Computed values

LiBa4B3N6 [Im-3m]
functional: DFT (PBEsol)
atomic volume: 16.8 Å^3/atom

ordered Ta0.125Nb0.875As0.375P0.625 [C2, no. 5], neutral V_Nb (site 1 of 4), relative to the pure elements, supercell of 32 atoms
functional: optB88-vdW
remark: doubtful: it includes the strain energy of another functional's geometry
formation energy: 3.73 eV

CoNiPtCu4 [C2/c, no. 15]
functional: DFT (r2SCAN)
density of states within about 0.4 eV of the Fermi energy: 0.655 states/eV per atom
spin polarization near E_F: -48.45 %
largest atomic spin magnetic moment: 2.035 μB

Sr3Cu2Sn7 [P2/m, no. 10], neutral V_Sr (next to 4 Cu and 10 Sn), simulation box of 24 atoms
functional: r2SCAN+D3(BJ)-ATM+SOC
density of states within about 0.4 eV of the Fermi energy: 0.409 states/eV per atom

Y2MnZrS6 [R3, no. 146], neutral Zr_Y (site 2 of 2), relative to the pure elements, supercell of 30 atoms
functional: MACE-MPA-0 (machine-learned potential)
formation energy: 1.35 eV

ordered Ag2HfS2Te0.5Se0.5 [Cm, no. 8]
functional: DFT (PBEsol)
remark: doubtful
orientationally averaged effective hole mass (harmonic average): 0.435 m_e

Bi6MoO12 [R-3], P substituting for O (next to 2 Bi), 1 in 24
functional: DFT (r2SCAN)
remark: doubtful: the cells may differ in a second way, such as a distortion that only some of them made, so their differences needn't come from the stated change
substitutional energy: 5.10 eV

FeCoSi, (010)-oriented slab, thickness ≈ 7 Å, Rh substituted for the outermost Co
functional: DFT (PBEsol)
calculated electronic band gap: 0.00 eV

Ag4Al5 [C2/m, no. 12], neutral V_Al (next to 6 Ag and 6 Al), simulation box of 27 atoms
functional: DFT (LDA)
density of states within about 0.4 eV of the Fermi energy: 0.285 states/eV per atom

wolframite-type GaTaO4 [P2/c, no. 13]
functional: AM05
calculated width of the largest electronic gap close to E_F: 3.519 eV
calculated gap between the highest occupied and lowest unoccupied levels: 3.519 eV
expt.: band gap 4.61 eV (powder, diffuse reflectance)

SrAu3Zn2 [P6/mmm, no. 191], Li_Zn, Li doping level: 25%
functional: HISS+SOC
remark: doubtful
density of states within about 0.4 eV of the Fermi energy: 0.299 states/eV per atom

Ba4PtPdBr2 [P2/m, no. 10], neutral Br_i, relative to the pure elements, supercell of 32 atoms
functional: DFT (PBEsol)
formation energy: -1.91 eV

K2LiGaAs2 [Cmce], (110) surface, 14.4 Å film
functional: optB88-vdW
VBM depth below vacuum: 3.56 eV

ScPd2Cu [P4/mmm], Cd substituting for Pd, 1 in 16
functional: DFT (r2SCAN)
length of lattice vector a: 4.015 Å
lattice constant c: 3.774 Å
mean distance between the dopant and its 12 nearest neighbours: 2.828 Å
relative change in mean atomic volume: 1.802 %

Mg2Zn5S7 [R3m, no. 160], Li_Zn (site 5 of 5), 1 out of 15
functional: DFT (r2SCAN)
substitutional energy: 0.76 eV

(110)-oriented Rb2KRhF6 surface [Fm-3m, no. 225], 6.3 Å slab
functional: hybrid DFT (HSE06)
mean nearest-neighbor separation: 2.190 Å
vertical distance between the film's topmost and bottommost nuclei: 5.165 Å
min. internuclear distance: 1.951 Å